First-principles data

compound, space group, case, method, remark, result, experimental value
BaBe2N2, I4/mcm, start: r²SCAN, G0W0 from r²SCAN, -, smallest direct quasiparticle gap from G0W0 on top of r2SCAN 2.76 eV; smallest vertical gap minus band gap by single-shot GW on r2SCAN orbitals 0.05 eV, -
cubic antiperovskite Ca3SiO, -, -, r2SCAN meta-GGA, -, theoretical smallest valence-to-conduction band separation at the same k-point 0.18 eV, "Ca3SiO (Pnma): band gap 0.87 eV (powder, diffuse reflectance)"
ZnScPO, "R-3m, no. 166", -, r2SCAN meta-GGA, -, formation energy per atom -1.91 eV/atom, -
RbAcS2, R-3m, -, HSE06 hybrid DFT, -, theoretical smallest valence-to-conduction band separation at the same k-point 3.90 eV, -
"beryllium-doped BAs with a dopant concentration of 10^19 cm⁻³, grown at 900 °C and anion share 0", -, -, "HSE (25% exact exchange, 33% in cubic BN) defect energies in mass action", -, log10 of the hole concentration in cm⁻³ 19.00; dopant chemical potential relative to saturation -0.0368 eV, -
Ni8Mg2NpY, "R3m, no. 160", -, r2SCAN meta-GGA, -, highest magnetic moment on any atom 3.40 Bohr magnetons; spontaneous magnetization 0.17 T; abs(P(EF)) 59 %, -
KVTeO6, P3, -, r²SCAN+U, -, cell volume per atom 14.9 Å3/atom, -
orthorhombic SnSrO3, "Pnma, no. 62", neutral V(O), r2SCAN meta-GGA, -, total magnetic moment change ΔM upon vacancy formation 0.00 Bohr magnetons, -
CuZn with 1.5% Be substituted for Zn, -, -, PBE, -, APB energy on the glide plane 121 mJ/m²; γ_APB (cross-slip plane) 60 mJ/m²; solute-induced change in lattice parameter -0.214 %, -
Cu2Nb3Ti, "P4mm, no. 99", -, r2SCAN meta-GGA, -, formation energy per atom -0.01 eV/atom, -
IrB3S3 (11-1) surface, "Cm, no. 8", -, r2SCAN meta-GGA, may be polar, specific surface energy 1.07 J/m^2, -
TaAg3S4, "P-43m, no. 215", -, r²SCAN+rVV10, -, cell volume per atom 27.2 Å3/atom, -